First-principles data

hexagonal MoWSe2Te2 in P-6m2, no. 187, biaxially strained by -1.5% in the (0001) plane / PBE+D3(BJ) / strain perpendicular to the (0001) plane: 0.640 %
monoclinic CaCdMg2S4 in Cm, no. 8 / LDA / directionally averaged hole effective mass (harmonic mean): 1.721 m₀
orthorhombic Pd3Fe in Pmmm, no. 47, cell parameters taken from FeCo3 / LDA / theoretical energy band gap: 0.00 eV [measured: unstrained Pd3Fe (Pm-3m): band gap = 0 eV (a metal, no gap)]
cubic NiTi2 in Fd-3m, no. 227, uniaxial strain ∥ [001]: -1.2% / PBEsol / V/N: 14.4 Å³/atom [measured: unstrained NiTi2 (Fd-3m): volume = 15.11 Å³/atom (diffraction)]
hexagonal MoW3S8 in P-6m2, no. 187 / r2SCAN+rVV10 / bulk modulus B: 60 GPa
hexagonal TaFeS4 in P-6m2, no. 187 / SCAN / net magnetic moment μ: 0.40 μB/atom
4H-SiC in P63mc, at 10 GPa / Tersoff (force field) (remark: without LO-TO splitting) / highest Γ-point phonon frequency: 1024 1/cm [measured: SiC (3-layer polytype, F-43m) at ambient pressure: highest zone-centre phonon = 795 cm⁻¹ (Raman)]
TiSiO4 in Cmmm / mBJ / directionally averaged hole effective mass (harmonic mean): 2.024 m₀
CrWO6, two-dimensional structure / r2SCAN+rVV10 (remark: doubtful) / EA: 8.14 eV
tin(II) sulfide, two-dimensional structure / HSE06 / theoretical energy band gap: 1.89 eV
Pt3PdSi4 in Pmc21 / SevenNet-l3i5 (machine-learned potential) / V/N: 15.3 Å³/atom
cubic In4CdMgO8 in F-43m, no. 216 / SevenNet-l3i5 (machine-learned potential) / aggregate compressional wave velocity VP: 5.698 km/s / S-wave velocity of the polycrystalline material: 2.829 km/s / Debye temperature from elastic constants: 392.8 K